r²SCAN+rVV10 predicts that orthorhombic CsTaSe$_{5}$ (C222$_{1}$, #20) (non-spin-polarized) has a V/N of 31.4 Å^3/atom.
GGA-PBE predicts that hexagonal SmMgTl (P-62m, #189) has a formation energy from the elements of -0.36 eV atom⁻¹.
GGA-PBE predicts that hexagonal VOsSi (P6$_{3}$/mmc, #194) has a magnetic moment per atom of 0.00 μ_B/atom.
GGA-PBE gives hexagonal Nd$_{2}$Zn$_{6}$Ge$_{3}$ (P-62m, #189) a B$_{0}$ of 76 GPa.
r²SCAN predicts that orthorhombic Cu$_{3}$Mn$_{5}$O$_{12}$ (Immm, #71) has a crystallographic density D$_{x}$ of 5.94 g/cc, a ΔE vs. competing phases of 86 meV per atom, a cohesive energy (E$_{coh}$) of 4.68 eV atom⁻¹ and a DOS at E$_{F}$ of 0.19 per eV per atom.
r²SCAN+rVV10 gives rhombohedral PbTiO$_{3}$ (R-3, #148) a B$_{0}$ of 47 GPa. In experiments on PbTiO3 (P4mm), the bulk modulus is 81.56 GPa.
r²SCAN gives trigonal RhAuSn$_{2}$ (P-3m1, #164) a B$_{0}$ of 119 GPa.
r²SCAN gives Mg5SnTe3 (R3m) a magnetic moment per atom of 0.00 μ_B/atom.
r²SCAN predicts that monoclinic RuV$_{2}$O$_{6}$ (P2$_{1}$/c, #14) has a crystallographic density D$_{x}$ of 5.53 g/cc, a ΔE vs. competing phases of -7 meV per atom, a cohesive energy (E$_{coh}$) of 5.79 eV atom⁻¹ and a DOS at E$_{F}$ of 0.21 per eV per atom.
HSE gives beta-BiI a calculated min. direct gap of 1.25 eV. When it is measured, the band gap is 0.14 eV (ARPES on cleaved).
r²SCAN predicts that AgAu3 (Pmmn) has a crystallographic density D$_{x}$ of 16.58 g/cc, a cohesive energy (E$_{coh}$) of 3.33 eV atom⁻¹ and a DOS at E$_{F}$ of 0.274 per eV per atom.
r²SCAN+rVV10 gives tetragonal BaAl$_{2}$Se$_{4}$ (I422, #97) a magnetic moment per atom of 0.00 μ_B/atom.
r²SCAN predicts that defect chalcopyrite ZnIn$_{2}$Te$_{4}$ has an electronic part of the relative permittivity at the r²SCAN level of 8.74.
HSE predicts that chalcopyrite GaAs$_{0.5}$P$_{0.5}$ has a calculated min. direct gap of 2.06 eV. In the lab, GaAs0.5P0.5 (alloy, F-43m) shows a smallest direct gap of 2.04 eV (polycrystal, 1e+17 carriers per cm³, 300 K, electroreflectance).
r²SCAN+U gives trigonal RaBaFe$_{4}$O$_{8}$ (P-31m, #162) a site magnetic moment (max.) of 3.65 Bohr magnetons, a spontaneous magnetization of 0.00 T and an energetic preference for ferromagnetism over the lowest-lying alternative ordering of -323 meV per magnetic atom.
r²SCAN gives triclinic KNiRuF$_{6}$ (P1, #1) a site magnetic moment (max.) of 1.70 Bohr magnetons, a spontaneous magnetization of 0.08 T and an energetic preference for ferromagnetism over the lowest-lying alternative ordering of -5 meV per magnetic atom.
r²SCAN gives CaPuF6 (Amm2) (remark: the magnetic order is undecided) a site magnetic moment (max.) of 3.50 Bohr magnetons, a spontaneous magnetization of 0.47 T and an energetic preference for ferromagnetism over the lowest-lying alternative ordering of 0.0 meV per magnetic atom.
r²SCAN predicts that triclinic LiMnO$_{2}$ (P1, #1) has an E$_{FM}$ − E$_{min}$ (minimum over collinear and non-collinear orders) of 22 meV per magnetic atom.
r²SCAN+rVV10 gives monoclinic Cu$_{2}$WS$_{7}$ (P2$_{1}$, #4) a V/N of 23.1 Å^3/atom.
r²SCAN gives orthorhombic Sr$_{2}$Ir$_{5}$B$_{4}$ (Fmmm, #69) a magnetic moment per atom of 0.00 μ_B/atom.
PBE linear response gives NbMn2Co4Ge (P4/mmm) (transition: Curie) a paramagnetic Curie temperature θ$_{p}$ from linear-response theory of 801 K, a magnon bandwidth from linear-response theory of 679 meV and a spin wave stiffness coefficient calculated by the linear-response method of 444 meV Å².
r²SCAN gives RbKFe4O8 (R3) a magnetic moment per atom of 0.14 μ_B/atom.
HSEsol gives Cs2AuTaS4 (Fddd) a V/N of 31.7 Å^3/atom.
r²SCAN predicts that orthorhombic LiNpO$_{4}$ (Cmmm, #65) has a magnetic moment per atom of 0.00 μ_B/atom.
r²SCAN+U gives tetragonal Yb$_{2}$VO$_{4}$ (I4$_{1}$/acd, #142) a crystallographic density D$_{x}$ of 9.01 g/cc, a ΔE vs. competing phases of 57 meV per atom and a DOS at E$_{F}$ of 1.41 per eV per atom.
r²SCAN predicts that CoAlO3 (R-3) has a crystallographic density D$_{x}$ of 5.22 g/cc, a ΔE vs. competing phases of 49 meV per atom and a cohesive energy (E$_{coh}$) of 5.64 eV atom⁻¹.
r²SCAN+rVV10 predicts that monoclinic Au$_{2}$ReCl$_{6}$ (C2/m, #12) has a magnetic moment per atom of 0.00 μ_B/atom.
r²SCAN gives rhombohedral YOBr (R-3m, #166) a magnetic moment per atom of 0.00 μ_B/atom.
GGA-PBE predicts that tetragonal UCuP$_{2}$ (I4/mmm, #139) has a crystallographic density D$_{x}$ of 9.14 g/cc, a ΔE vs. competing phases of 4 meV per atom, a cohesive energy (E$_{coh}$) of 4.86 eV atom⁻¹ and a DOS at E$_{F}$ of 1.21 per eV per atom. In the lab, UCuP2 (tetragonal) shows a density of 9.01 g/cm³.
r²SCAN gives rhombohedral Li$_{3}$W$_{2}$N$_{4}$ (R-3m, #166) a V/N of 10.5 Å^3/atom.
r²SCAN gives CoNi3Be4 (P4/mmm) a calculated band-gap energy of 0.00 eV.
r²SCAN+rVV10 predicts that orthorhombic Rb$_{2}$ZnSnTe$_{4}$ (Fddd, #70) has a V/N of 39.8 Å^3/atom.